Calculated properties

| Crystal | Space group | Case | measured | Method | Remark | Magnetization M [μB per atom] |
|---|---|---|---|---|---|---|
| ScZrVMn | Pmmm | - | - | PW91 | not the ground state | 1.0 |
| Fe3Co4Pt | I4/mmm | - | - | PBEsol | - | 1.9 |
| InVSe4 | Cmmm | at 5 GPa | - | PBE | - | 0.1 |
| ScMnCo | Imma | +3.38% shear strain between [010] and [001] | - | BLYP | not the ground state | 0.4 |
| FeCoNi | P3m1 | - | Fe0.3333Co0.3333Ni0.3333 (alloy, Fm-3m): saturation moment per atom 1.7 μB (5 K, SQUID magnetometry) | PBEsol | - | 1.6 |
| SnReSe4 | P3m1 | using the SnReS4 cell parameters | - | PBE | - | 0.1 |
| Ti2TaVSe8 | Cmm2 | - | - | PBE+U | - | 0.2 |
| Ru7Co | Pmmm | - | - | r²SCAN | - | 0.3 |
| LaNi2BO6 | R32 | - | - | PBE+U | - | 0.2 |
| Re3Mn3In2C2 | P4mm | - | - | LDA | not the ground state | 0.5 |
| CrSiTe3 | - | sheet | - | MS2 | - | 0.6 |
| Ba2FeNbO6 | P4/mmm | [001] axis strained uniaxially by +1.2% | - | PBEsol | not the ground state | 0.4 |